When As5 In4 N1 Sb1 Sc1 [P3m1, no. 156] is calculated with PBEsol, the volume is 27 Å^3/atom.
We ran r²SCAN+D3(BJ) on Al1 Ga7 P8 [P-4m2, no. 115] (-2.4% isotropic strain within the (001) plane) and found that its volume is 19 Å^3/atom.
We ran Stillinger-Weber (force field) on S1 Se2 Te1 Zn4 [Pm, no. 6] (+0.75% isotropic strain within the (010) plane) and found that its volume is 24 Å^3/atom.
We ran r2SCAN on O6 Sr2 Ti1 Zr1 [P4/mmm, no. 123] (2 GPa) and found that its volume is 13 Å^3/atom.
When Ba1 O6 Sr1 Ta2 [P4/mmm, no. 123] (uniaxially strained by -1.6% along [100]) is calculated with PBEsol, the volume is 13 Å^3/atom.
We ran rigid-ion Morse (force field) on Mg4 O7 Zn3 [C2/m, no. 12] (C2/m atomic arrangement with 43% mixed pairs) and found that its volume is 9 Å^3/atom.
When BaCl2 [P-3m1] is calculated with PBE+D3(BJ), the volume is 35 Å^3/atom. Experiment gives BaCl2 (Fm-3m) a volume of 32.95 Å³/atom (diffraction).
We ran MACE-MPA-0 (machine-learned potential) on Be3InPBi2 [P-6m2] (remark: doubtful: it relaxed to a cell whose proportions differ from the given one's by over 8%) and found that its volume is 22 Å^3/atom.
We ran PET-OMAD-S (machine-learned potential) on Ga2 Pt2 Sr1 Ti1 [Imm2, no. 44] (2 GPa) and found that its volume is 19 Å^3/atom.
When Cu1 Nb1 O7 Se2 [Cmcm, no. 63] is calculated with LDA+U, the volume is 12 Å^3/atom.
When SnAl2SiO6 [P-6m2] (at 3 GPa) is calculated with PET-OMat-S (machine-learned potential), the volume is 11 Å^3/atom.
When Mg1 Se1 Te2 Zn2 [Imm2, no. 44] is calculated with PET-OMat-S+D3(BJ) (machine-learned potential), the volume is 28 Å^3/atom.
We ran PBE+D3(BJ) on Re1 S8 V2 W1 [P-6m2, no. 187] and found that its volume is 17 Å^3/atom.
We ran LDA on Ca3 In1 [Fm-3m, no. 225] and found that its volume is 30 Å^3/atom.
When CaSn2ZnO4 [I4mm] (+2% biaxial strain in the (001) plane) is calculated with PBE+D3(BJ), the volume is 18 Å^3/atom.
We ran PBE on Hf1 N3 Ti2 [I4/mmm, no. 139] and found that its volume is 10 Å^3/atom.